| compound | space group | case | theory | remark | result | experiment |
|---|---|---|---|---|---|---|
| SrBaO2 | I41/amd | - | optB88-vdW | - | calculated band gap E_g 2.46 eV | - |
| Mg2PtAg | P4/mmm | - | PBEsol | - | θ_D^el 249.4 K | - |
| WGe5C6 | No. 21 | - | GFN1-xTB (tight binding) | - | frequency of the lowest Γ-point optical mode (negative values denote imaginary frequencies) 104.3 1/cm | - |
| Al2Au3Ta | No. 123 | - | optPBE-vdW | without LO-TO splitting | highest optical phonon frequency at Γ 242 1/cm | - |
| Pt2NiSi6 | P-3m1 | - | SevenNet-l3i5 (machine-learned potential) | - | frequency of the lowest Γ-point optical mode (negative values denote imaginary frequencies) 41.12 1/cm | - |
| Sn3Si7 | No. 119 | +3% [110] uniaxial strain | PBEsol | without LO-TO splitting | highest optical phonon frequency at Γ 451 1/cm | - |
| Ge2Si | P-3m1 | -0.75% biaxial strain in the (0001) plane | Tersoff (force field) | - | volume per atom 21.5 Å3/atom | - |
| MoRbSeO6 | No. 149 | +2% [11-20] uniaxial strain | OFR2 | - | volume per atom 15.8 Å3/atom | - |
| Al2Si | No. 164 | - | r2SCAN+rVV10 | - | calculated band gap E_g 0.00 eV | - |
| MoZr3 | No. 65 | - | HSE06 | doubtful: it includes the strain energy of another functional's geometry | heat of formation 0.10 eV/atom | - |
| AgHg2BSe2S2 | Pmn21 | - | HSE06 | - | highest zone-center phonon frequency of the computed cell 669.0 1/cm; mixing enthalpy with respect to Pmn21 AgHg2BS4 and Pmn21 AgHg2BSe4 -5.855 meV/atom | - |
| Al3NiPtZnZr3 | No. 174 | - | r2SCAN+rVV10 | doubtful: it includes the strain energy of another functional's geometry | heat of formation -0.80 eV/atom | - |
| AlAgS2 | No. 156 | (11-20) biaxial strain, ε_∥ = -2.4%, ε_⊥ = 0 | HSE06 | - | calculated band gap E_g 2.81 eV | AlAgS2 (I-42d): band gap 3.19 eV (the energy of the direct band-edge exciton, at 300 K, by thermoreflectance spectroscopy, on a single crystal) |
| Fr3CsPt2H4 | Amm2 | +3% biaxial strain in the (100) plane, other dimensions held | HSE06 | - | calculated band gap E_g 2.02 eV | - |
| ZnPSe | Pmn21 | - | PBEsol | - | heat of formation -0.11 eV/atom | - |
| SnGe5P6 | Cm | at 1.5 GPa | r2SCAN | - | calculated band gap E_g 0.00 eV | - |